Compound; Space group; System; Method; Remark; Result; experiment
Zr6IrSn2; P-62m; As substituting for Sn, 1 in 6; r2SCAN+SOC; doubtful: it includes the strain energy of another functional's geometry; substitution energy -1.29 eV; -
tetragonal ScZr12Al3; P4/mmm, No. 123; neutral Vac_{Al} defect (site 2 of 2), 32-atom cell; DFT (PBEsol); -; density of states within about 0.4 eV of the Fermi level 1.093 states/eV per atom; -
β-LiPb; Pm-3m; neutral Li-on-Pb antisite, 32-atom cell; vdW-DF; -; density of states within about 0.4 eV of the Fermi level 0.394 states/eV per atom; -
gamma-copper molybdate; P-1, No. 2; -; vdW-DF-C09; -; largest spin moment on one atom 0.514 μB; -
trigonal YScSe2(11-20) surface; P-3m1, No. 164; 9.5 Å film; DFT-LDA; -; calculated band gap 0.00 eV; -
BaPtSn3; I4mm; Sb substituting for Sn (8-fold site), 1 in 15; vdW-DF3-opt2; doubtful: it includes the strain energy of another functional's geometry; substitution energy 0.11 eV; -
tetragonal Au5Cu3(110) surface; P4/mmm, No. 123; 8.0 Å film; AM05; doubtful: it includes the strain energy of another functional's geometry; surface energy 1.58 J/m²; -
monoclinic BaAu3Si; C2/m, No. 12; neutral Vac_{Au} defect (8-fold site), 30-atom cell, from the pure elements; r2SCAN meta-GGA; -; defect formation energy 0.34 eV; -
triclinic CaTl2HgF6; P1, No. 1; neutral Vac_{F} defect (site 5 of 6), 30-atom cell; r2SCAN meta-GGA; -; "net spin moment of the cell 1 μB; largest spin moment on one atom 0.250 μB"; -
monoclinic MgZnGeSi2O8; Cm, No. 8; -; DFT (PBEsol); doubtful; hole mass (harmonic mean over directions) 2.116 m_e; -
tetragonal ScTi4Ir5(110) surface; P4/mmm, No. 123; 8.3 Å film; DFT (PBEsol); -; surface energy 2.36 J/m²; -
D019 Ti3In; P63/mmc, No. 194; Mo_{Ti} defect, 1 in 18; DFT (PBEsol); -; substitution energy 0.23 eV; -
tetragonal RuRh2Pt(100) surface; I-4m2, No. 119; 5.7 Å film; HSE06 hybrid DFT; -; work function 5.01 eV; -
orthorhombic NbCoB2; Pnma, No. 62; -; HISS; -; calculated band gap 0.00 eV; -
tetragonal BaVNiP2; I-4m2, No. 119; -; r2SCAN meta-GGA; -; volume 19.5 Å³ per atom; -
cubic TiFeCuAl(110) surface; F-43m, No. 216; 16.6 Å film; HSE06 hybrid DFT; -; calculated band gap 0.00 eV; -
rhombohedral ZnCr2SnO6; R3, No. 146; neutral Cr_{Sn} defect, 40-atom cell; r2SCAN meta-GGA; -; "net spin moment of the cell 26 μB; largest spin moment on one atom 2.610 μB"; -
tetragonal RuNi4Al5; P4/m, No. 83; -; HSE06 hybrid DFT; doubtful: it includes the strain energy of another functional's geometry; energy of formation -0.76 eV per atom; -
orthorhombic iron monoboride; Cmcm, No. 63; -; DFT (PBEsol); -; net moment 0.56 μB per atom; FeB (beta-FeB type, Pnma): saturation moment per atom = 0.55 μB (4 K, magnetometry)
tetragonal Hf5ZrCo4(110) surface; P4/mmm, No. 123; 6.7 Å film; r2SCAN meta-GGA; -; surface energy 2.06 J/m²; -
tetragonal MgHf12In3; P4/mmm, No. 123; Zr_{Hf} defect (site 4 of 5), 8.33% Zr; vdW-DF3-opt1; -; density of states within about 0.4 eV of the Fermi level 0.879 states/eV per atom; -
tetragonal CoPt3Ni2Si6; P4mm, No. 99; Li_{Ni} defect (site 1 of 2), 1 in 8; PET-OMat-S (machine-learned potential); -; substitution energy 1.14 eV; -
hexagonal FePt5; P-62m, No. 189; Mn_{Fe} defect, 1 in 6; r2SCAN+rVV10; -; "density of states within about 0.4 eV of the Fermi level 0.897 states/eV per atom; spin polarisation near the Fermi level -11.73 %; net spin moment of the cell 32.47 μB; largest spin moment on one atom 4.127 μB"; -
rhombohedral sodium azide(10-10) surface; -; 6.3 Å film; LAK; -; ionization potential 5.40 eV; -
hexagonal Y3CuAl3Si2(10-10) surface; P-62m, No. 189; 11.9 Å film; r2SCAN meta-GGA; -; "mean distance to the nearest neighbour 2.684 Å; distance between the film's outermost nuclei 10.76 Å; shortest distance between two atoms 2.592 Å"; -
orthorhombic YPdGe2(001) surface; Cmcm, No. 63; 8.5 Å film; DFT (PBEsol); -; density of states within about 0.2 eV of the Fermi level 0.474 states/eV per atom; -
orthorhombic V2Rh3(010) surface; Immm, No. 71; 5.4 Å film; r2SCAN meta-GGA; doubtful; work function 4.55 eV; -
PtNiPb2O6; R3; Fe substituting for Pb (site 2 of 2), 1 in 6; r2SCAN meta-GGA; not the ground state; "lattice constant a 5.516 Å; lattice constant c 13.70 Å; mean distance from the doped site to its 6 nearest neighbours 2.099 Å; change in volume per atom -3.354 %"; -
NiAl2O4; Imma; neutral Al vacancy (4-fold site), 28-atom cell; DSH; -; "calculated widest gap near the Fermi level 3.167 eV; calculated gap between filled and empty levels 0.000 eV; net spin moment of the cell 5 μB; largest spin moment on one atom 1.644 μB"; undoped NiAl2O4 (spinel, Fd-3m): optical gap = 3.34 eV (ceramic, 298 K, direct-transition plot, UV-Vis absorption)
trigonal PdCuSn2; P-3m1, No. 164; neutral Sn_{Cu} defect, 36-atom cell, from the pure elements; MACE-MPA-0 (machine-learned potential); -; defect formation energy 0.71 eV; -
monoclinic Y2GaTe; C2/c, No. 15; -; HSE06 hybrid DFT; -; density of states within about 0.4 eV of the Fermi level 0.463 states/eV per atom; -
ZrZn3; P63/mmc; (0001) surface, 6.5 Å film; MS-B86bl; -; work function 3.92 eV; -